| crystal | space group | system | theory | remark | result | experimental value |
|---|---|---|---|---|---|---|
| Zr5NbN6 | #187 | - | r²SCAN | - | D_calc 7.426 g/cm^3; average distance from each atom to its closest neighbor 2.267 angstrom; length of lattice vector a 3.146 angstrom; lattice parameter c 16.51 angstrom; ⟨d⟩ from the Nb site to its 6 NNs 2.242 angstrom | - |
| Sn3Ge | #12 | - | r²SCAN | - | D_calc 5.552 g/cm^3; average distance from each atom to its closest neighbor 2.682 angstrom; length of lattice vector a 16.64 angstrom; b-axis lattice constant 4.477 angstrom; lattice parameter c 7.759 angstrom; interaxial angle β in the conventional cell 117.5 degrees | - |
| HfTi2ZrN4 | #156 | - | PBEsol | - | density of states within about 0.2 eV of the Fermi energy 0.331 states/eV per atom; G_H 149.0 GPa; E_Hill 378.7 GPa; elastic modulus C11 527.1 GPa; elastic modulus C12 148.8 GPa; elastic modulus C13 134.7 GPa | - |
| anti-CdI2-type Ti2O | - | sheared by +1.5% between the [11-20] and [1-100] axes | HSE12s | without LO-TO splitting | highest-frequency Γ mode without LO–TO splitting 512 cm-1 | - |
| CsHI2 | #140 | - | r²SCAN | - | theoretical VBM–CBM gap 4.22 eV | - |
| AgTl4AlSe8 | #111 | - | optPBE-vdW | - | formation enthalpy -0.28 eV/atom | - |
| Ir2InCd | P4/mmm | - | r²SCAN | - | min. optical phonon freq. at Γ (imag. as negative) 104.7 cm-1 | - |
| ZrTaAlC | #164 | - | WC | - | V/N 15.5 Å³/atom | - |
| TiGeO4 | I-4m2 | 1 + 1 superlattice | r²SCAN | doubtful: two programs disagree under PBEsol | average κ_L at 300 K 22.83 W m⁻¹ K⁻¹; lattice thermal conductivity parallel to c (300 K) 17.78 W m⁻¹ K⁻¹; average κ_L at 300 K (isotopically pure) 23.25 W m⁻¹ K⁻¹ | - |
| InGeS3 | #162 | - | r2SCAN+D3(BJ) | - | min. optical phonon freq. at Γ (imag. as negative) 58.02 cm-1 | - |
| PbO | #194 | same cell size and shape as BaO | LDA | doubtful: the k-points may have missed a band edge, or a crossing of bands | theoretical E_g^dir 0.368 eV | unstrained PbO (P4/nmm): smallest direct gap = 2.84 eV (300 K, optical absorption) |
| HfTi2Hg3 | #123 | - | vdW-DF3-opt2 | - | min. optical phonon freq. at Γ (imag. as negative) 56.33 cm-1 | - |